DFT results

We ran HSE06 on cubic Te (Pm-3m) and found that its density of states within about 0.2 eV of the Fermi level is 0.501 states/eV per atom and its mean Fermi velocity is 17.47 10⁵ m/s.

When trigonal SnHgS2 (P3m1) (ε_[11-20] = +0.5%, uniaxial) is calculated with HSE06 (remark: without LO-TO splitting), the highest zone-center phonon frequency is 358 cm⁻¹.

We ran r2SCAN+D3(BJ)-ATM on triclinic VS2IBr (P-1) and found that its formation energy is -0.85 eV per atom.

We ran HSE06 on rhombohedral Pd3S2 (R32) and found that its formation energy is -0.31 eV per atom.

In experiments on K2LiAlF6 (Fm-3m), a = 7.842 Å (diffraction). In experiments on K2LiAlF6 (high-temperature form, P3m1), the density is 2.998 g/cm³ (single crystal, X-ray density, X-ray diffraction). When cubic K2LiAlF6 is calculated with r²SCAN, the lattice constant a is 7.797 Å, the density is 3.168 g/cm³ and the mean distance to the nearest neighbour is 2.034 Å.

We ran SevenNet-0 (machine-learned potential) on trigonal Cd4Pb2Se5Te (P3m1) (under 0.5 GPa) (remark: without LO-TO splitting) and found that its highest zone-center phonon frequency is 176 cm⁻¹.

When orthorhombic InGa3AsBi3 (Amm2) is calculated with PBEsol, the lowest optical phonon at the zone centre (negative if imaginary) is 26.01 cm⁻¹.

When B19 TiAu (Pmma) (-2% biaxial strain in the (100) plane) is calculated with LDA, the net magnetic moment is 0.00 μB per atom.

When EuPdGe3 (I4mm) (on the lattice of EuNiGe3) is calculated with N12, the net magnetic moment is 1.35 μB per atom.

We ran MACE-MPA-0 (machine-learned potential) on orthorhombic Hf2Ti2N3 (Imm2) (remark: without LO-TO splitting) and found that its highest zone-center phonon frequency is 557 cm⁻¹.

We ran LDA on trigonal Al6As5Sb (P3m1) and found that its calculated smallest direct gap is 0.563 eV.

We ran r²SCAN on orthorhombic Cd2PtO4 (Pbam) and found that its lowest optical phonon at the zone centre (negative if imaginary) is 70.23 cm⁻¹.

When rhombohedral Ga4Al3Sb4As3 (R3m) is calculated with PBEsol, the volume is 26.1 Å³ per atom.

When TiMo2Sb (P42/mmc) is calculated with r²SCAN, the resistivity at 300 K is 27.6 μΩ cm.

When tetragonal Cs2BaH4 (I4/mmm) is calculated with WC, the lowest optical phonon at the zone centre (negative if imaginary) is -204.9 cm⁻¹.

When tetragonal TaPt2Ag (P4/mmm) is calculated with PET-OMat-S (machine-learned potential) (remark: without LO-TO splitting), the highest zone-center phonon frequency is 174 cm⁻¹.

We ran LDA on hexagonal PtZn2Ga (P63/mmc) and found that its density of states within about 0.2 eV of the Fermi level is 0.215 states/eV per atom.

When orthorhombic Ca2PF (Pmmn) (+2% biaxial strain parallel to (001)) is calculated with PBEsol+D3, the lowest optical phonon at the zone centre (negative if imaginary) is 96.27 cm⁻¹.

When tetragonal NaCa2PO (P4/mmm) is calculated with mBEEF, the calculated band gap is 1.62 eV.

When orthorhombic CsAg2F3 (Immm) is calculated with SevenNet-0+D3(BJ) (machine-learned potential) (remark: without LO-TO splitting), the highest zone-center phonon frequency is 278 cm⁻¹.

When Cd2Si2P3Sb (C2) is calculated with MACE-MPA-0 (machine-learned potential), the bulk modulus is 67 GPa.

We ran LDA on tetragonal Zr2AgAl2 (P4/mbm) and found that its density of states within about 0.2 eV of the Fermi level is 0.456 states/eV per atom.

When orthorhombic In2S2Se (Immm) is calculated with PBEsol, the shear modulus (Hill average) is 25.43 GPa, the Young's modulus (Hill average) is 65.12 GPa, the Poisson's ratio (Hill average) is 0.280, the longitudinal speed of sound in a polycrystal is 4.046 km/s and the transverse speed of sound in a polycrystal is 2.235 km/s.

When MgCd3Te4 (C2/m) is calculated with r2SCAN+SOC, the density of states within about 0.2 eV of the Fermi level is 0.131 states/eV per atom.

When tetragonal Pt2AgAu5 (I4/mmm) (ε_[110] = -3%, uniaxial) is calculated with r²SCAN, the density of states within about 0.2 eV of the Fermi level is 0.370 states/eV per atom, the energy relative to the unstrained cell is 1.989 meV/atom and the uniaxial stress, positive in tension is -1.246 GPa.

We ran PBEsol on orthorhombic TaPt (Pmma) (ε_[001] = +2%, uniaxial) and found that its volume is 16.1 Å³ per atom.

When tetragonal Nb2MoCo (P4/mmm) (ε_[001] = +2.4%, uniaxial) is calculated with r2SCAN+rVV10, the density of states within about 0.2 eV of the Fermi level is 0.623 states/eV per atom, the mean Fermi velocity is 3.864 10⁵ m/s, the spin polarisation near the Fermi level is 48.95 % and the largest spin moment on one atom is 1.622 μB.

When orthorhombic TiAl2 (Cmmm) (-2% biaxial strain parallel to (100)) is calculated with HSE03, the density of states within about 0.2 eV of the Fermi level is 0.317 states/eV per atom, the energy relative to the unstrained cell is 9.913 meV/atom and the mean in-plane stress, positive in tension is -5.282 GPa.

When cubic LaScGa2 (Fm-3m) is calculated with HISS, the calculated band gap is 0.00 eV.

We ran SevenNet-0 (machine-learned potential) on rhombohedral Mg2Mn5Se2Te5 (R3m) (remark: not the ground state) and found that its lowest optical phonon at the zone centre (negative if imaginary) is 14.90 cm⁻¹.

When Nb3VSe10 (P1) is calculated with PET-OMat-S (machine-learned potential), the volume is 23.7 Å³ per atom.

We ran PET-MAD-S 1.6 (machine-learned potential) on monoclinic Na2LiTl2Br5 (C2/m) and found that its volume is 29.8 Å³ per atom.